Calculated properties

Calculations on a sheet of Hf3VSe6Te2 (space group Pm) (2 layers) with TASK yield a net magnetization of 0.1 μB per atom.

Calculations on the (100) surface of Co2B (space group I4/mcm) (9.8 Å film) with hybrid DFT (HSE06) yield a net magnetization of 1.0 μB per atom.

With BEEF-vdW, we obtain for wolframite-type WFeO4(001) surface (9.8 Å film) a net magnetization of 0.7 μB per atom.

With hybrid DFT (HSE06), we obtain for NiFe3Mn(11-20) surface (space group R3m) (4.8 Å film) a net magnetization of 2.8 μB per atom.

Calculations on AlMn3V2(110) surface (space group P4/mmm) (8.1 Å film) with DFT (PBEsol) (remark: doubtful) yield a net magnetization of 0.5 μB per atom.

Calculations on the (010) surface of CoPt2Ni3 (space group Cm) (6.6 Å film) with r2SCAN+rVV10 yield a net magnetization of 0.9 μB per atom.

With DFT (PBEsol), we obtain for AgNi6Ir (space group P4/mmm) (remark: doubtful) a net magnetization of 0.4 μB per atom.

Calculations on the (100) surface of FeCoZn (space group I4mm) (11.4 Å film) with DFT (r2SCAN) yield a net magnetization of 1.5 μB per atom.

Calculations on InZnFe12Ge2 (space group I4/mmm) with BEEF-vdW yield a net magnetization of 1.7 μB per atom.

With r2SCAN+rVV10, we obtain for CrSr2BaF8(110) surface (space group P-1) (10.6 Å film) a net magnetization of 0.3 μB per atom.

With DFT (r2SCAN), we obtain for the (110) surface of Co2NiAg (space group P4mm) (5.5 Å film) a net magnetization of 1.1 μB per atom.

With DFT (r2SCAN), we obtain for NiCoFe(110) surface (space group P4/mmm) (5.2 Å film) a net magnetization of 1.9 μB per atom.

With r2SCAN+rVV10, we obtain for AlFeCu2O4(10-10) surface (space group P-3m1) (9.8 Å film) a net magnetization of 0.6 μB per atom.

Calculations on Ga4Co5Cr(110) surface (space group P4/mmm) (6.0 Å film) with DFT (PBEsol) yield a net magnetization of 0.1 μB per atom.

Calculations on VHoO4 (space group I41/amd) with rev-vdW-DF2+U yield a net magnetization of 0.7 μB per atom.

With LDA+U, we obtain for Ni2SrF6 (space group C2/m) a net magnetization of 0.4 μB per atom.

Calculations on a two-dimensional structure of NiMnS4 (space group C2/m) (1 layer) with rVV10 yield a net magnetization of 0.5 μB per atom.

Calculations on ZnCuAl4O8 (space group F-43m) with r2SCAN+SOC yield a net magnetization of 0.1 μB per atom.

Calculations on a slab model of the (001) surface of Cu2AuPd2 (about 9 Å thick ({110} on the underlying tetragonal axes), with Ni for the outermost Pd) with DFT (r2SCAN) yield a net magnetization of 0.2 μB per atom.

In the lab, CuPrSb2 (P4/nmm) shows a saturation moment per atom of 0.35 μB (layered tetragonal, single crystal, in a saturating field, along c, 3 K, SQUID magnetisation). With PBEsol+SOC, we obtain for CuPrSb2 (space group P4/nmm) a net magnetization of 0.5 μB per atom.

With DFT (PBEsol), we obtain for CrHfN(100) surface (space group P4/nmm) (4.6 Å film) (remark: doubtful) a net magnetization of 0.4 μB per atom.

Calculations on PbFe2Sr3O9 (space group P-3m1) with DFT (r2SCAN) yield a net magnetization of 0.5 μB per atom.

With BEEF-vdW, we obtain for Al5Mn2V (space group I4/mmm) a net magnetization of 0.5 μB per atom.

With vdW-DF-cx, we obtain for a slab model of the (100) surface of Ni4Ir (about 8 Å thick ({310} on the underlying cubic axes)) a net magnetization of 0.6 μB per atom.

Calculations on Ba4ZrRu3O12 (space group R-3m) with BEEF-vdW yield a net magnetization of 0.2 μB per atom.

With DFT (PBEsol), we obtain for NiVSi(010) surface (space group Pnma) (3.5 Å film) a net magnetization of 0.3 μB per atom.

With DFT-LDA, we obtain for a slab model of the (110) surface of PtCo2 (about 7 Å thick ({100} on the underlying cubic axes), with Rh for the outermost Co) a net magnetization of 0.8 μB per atom.

Calculations on the (110) surface of MoMn2Ga (space group P4/mmm) (8.4 Å film) with DFT (r2SCAN) (remark: doubtful) yield a net magnetization of 1.4 μB per atom.

Calculations on MnPdTe2 (space group R3m) with DFT-LDA yield a net magnetization of 0.9 μB per atom.

Calculations on Pd2Co3Fe5 (space group C2/m) with DFT (r2SCAN) yield a net magnetization of 2.1 μB per atom.

Calculations on K2NiF4-type CrSr2O4(001) surface (18.8 Å film) with DFT (r2SCAN) yield a net magnetization of 0.3 μB per atom.

With hybrid DFT (HSE06), we obtain for a slab model of the (001) surface of MnO2 (about 10 Å thick) (remark: not the ground state) a net magnetization of 1.0 μB per atom.